crystal & symmetry & case & lab value & theory & remark & result \\
\hline
Na3LiWO5 & P-1, No. 2 & - & - & r2SCAN & - & ρ 4.98 g/cm³; E_compound − E_competing phases -2 meV per atom; E_coh per atom 4.93 eV atom⁻¹ \\
Pb2P3O10 & Cm, No. 8 & - & - & r2SCAN, from the Fermi surface & - & direction-averaged plasma frequency 1.45 eV \\
CaTi(BO3)2 & R-3, No. 148 & temperature: 300, mass of: Ca, mass: 137.3 & - & Boltzmann equation in r2SCAN, with Ca's mass set to 137.3 & - & off-diagonal share of the phonon thermal conductivity at 300 K from r2SCAN Boltzmann transport with one atomic species assigned a different mass 4.44 %; r2SCAN BTE 4ph share of heat-carrying phonon scattering at T = 300 K with mass substitution on one element 6.6 %; Λ50 at 300 K (phonon BTE, r2SCAN, mass of one element changed) 38.5 nm; κph,a (300 K, r2SCAN BTE, modified mass for one atomic species) 7.78 W/(m·K); κL along b at 300 K (r2SCAN, phonon BTE, modified mass for one element) 7.78 W/(m·K); κph ∥ c (300 K, phonon BTE, DFT-r2SCAN, modified mass for one element) 5.03 W/(m·K) \\
CaH2P2O7 (calcium acid pyrophosphate) & C2/c, No. 15 & - & - & r2SCAN+rVV10 & - & magnetization M 0.00 Bohr magnetons per atom \\
Zr3Al2O & P4132, No. 213 & - & - & r2SCAN & without scattering by electrons; metallic, and in good metals electrons carry most of the heat; the lattice part leaves out scattering by electrons, so may be too high & κph,a (600 K, r2SCAN BTE) 4.80 W/(m·K); phonon thermal conductivity along b at 600 K from r²SCAN Boltzmann transport calculations 4.80 W/(m·K); c-axis lattice thermal conductivity at 600 K from the Boltzmann transport equation with r2SCAN 4.80 W/(m·K); isotropic average of the lattice thermal conductivity tensor at 600 K without isotopic disorder (phonon Boltzmann equation, r2SCAN meta-GGA) 4.87 W/(m·K); maximum directional lattice thermal conductivity at 600 K from the Boltzmann transport equation with r2SCAN 4.80 W/(m·K) \\
Ag3SbS4 & Pmn21, No. 31 & (010)-oriented surface & - & r2SCAN+rVV10 & - & E_vac − E_VBM 5.80 eV \\
telluronevskite (Bi3TeSe2) & P-3m1 & - & - & r2SCAN+D4 & - & ρ 7.90 g/cm³; E_compound − E_competing phases 3 meV per atom; Fermi-level density of states 0.05 per eV per atom \\
Ag2In2Te3S & C2, No. 5 & - & - & strained cells' levels (r2SCAN, without spin-orbit coupling) & - & electron deformation potential 5.0 eV \\
Tl3MnO6 & R-3, No. 148 & - & - & r2SCAN & - & calculated band-gap energy 0.00 eV \\
Ag2ZnSiS4 & Pc & - & optical gap 3.28 eV (at an unstated temperature, by diffuse reflectance spectroscopy), density 4.366 g/cm³ (monoclinic, calculated from X-ray cell) & HSE06 & - & calculated direct gap Eg^dir 3.04 eV; calculated band-gap energy (incl. SOC) 2.92 eV; ρ 4.29 g/cm³; E_compound − E_competing phases -20 meV per atom \\
LaY5Cu4 & P4/m, No. 83 & (210)-oriented surface & - & r2SCAN & - & surface energy per unit area 1.11 J m⁻² \\
MoB3 (molybdenum triboride) & R-3m, No. 166 & - & - & r2SCAN & - & volume 9.1 Å³/atom \\